* monoclinic NaNiO₂: HSE06+D3 a 5.264 Å, b 2.785 Å, lattice parameter c 5.500 Å, angle between the a and c axes 110.73 degrees [expt.: a = 5.321, b = 2.844, c = 5.582 Å (powder diffraction, on the paper's own axes)]
* tetragonal Fe₂As (#129): BEEF-vdW a 3.785 Å, lattice parameter c 5.745 Å [expt.: a = 3.634, c = 5.985 Å (Cu2Sb type)]
* orthorhombic BaV₂O₆·H₂O (#19): RPBE (remark: it relaxed far from the starting structure) a 7.606 Å, b 9.221 Å, lattice parameter c 11.010 Å
* Heusler Fe₂MnSi: r2SCANh a 5.754 Å [expt.: a = 5.671 Å (experiment)]
* TmNi2B2C (I4/mmm): r2SCAN+D3 a 3.450 Å, lattice parameter c 10.451 Å [expt.: a = 3.487, c = 10.586 Å (295 K, neutron diffraction)]
* antifluorite Mg₂Pb: r2SCAN0 a 6.792 Å [expt.: a = 6.799 Å (antifluorite)]
* α-Co₂SiO₄: revPBE+D3 (remark: D3 may have made this false) a 10.192 Å, b 5.965 Å, lattice parameter c 4.822 Å [expt.: a = 10.3 Å (diffraction, on the paper's own axes)]
* monoclinic NaH₃Se₂O₆ (#14): r2SCANh a 5.798 Å, b 4.855 Å, lattice parameter c 11.539 Å, angle between the a and c axes 118.20 degrees
* theta-Fe₃C: AM05 a 4.928 Å, b 6.668 Å, lattice parameter c 4.357 Å [expt.: a = 5.084, b = 6.756, c = 4.517 Å (300 K, diffraction, on the paper's own axes)]
* defect chalcopyrite ZnGa₂Se₄ (#82): optB86b-vdW a 5.552 Å, lattice parameter c 10.954 Å [expt.: a = 5.496, c = 10.99 Å (thiogallate)]
* monoclinic CrF₂ (#14): rVV10 a 3.651 Å, b 4.639 Å, lattice parameter c 5.520 Å, angle between the a and c axes 121.35 degrees [expt.: a = 3.505 Å (diffraction cell quoted from ICSD 31827, on the paper's own axes)]
* monoclinic Tl₂Hg₃Se₄ (#15): vdW-DF3-opt2 a 12.064 Å, b 7.028 Å, lattice parameter c 13.334 Å, angle between the a and c axes 116.79 degrees
* monoclinic Na₂CdGe₂Se₆ (#9): SCAN a 7.605 Å, b 13.255 Å, lattice parameter c 12.176 Å, angle between the a and c axes 98.44 degrees
* ErAu2 (I4/mmm): DFT (LDA) a 3.611 Å, lattice parameter c 8.775 Å [expt.: a = 3.662, c = 8.92 Å (diffraction)]
* Th3N4 (R-3m): vdW-DF3-opt2 a 3.872 Å, lattice parameter c 27.136 Å [expt.: a = 3.87, c = 27.39 Å (hexagonal)]
* orthorhombic LiEuPSe₄ (#40): optB86b-vdW a 9.726 Å, b 9.806 Å, lattice parameter c 7.267 Å [expt.: a = 10.559, b = 10.415, c = 6.492 Å (crystal structure refinement, on the paper's own axes)]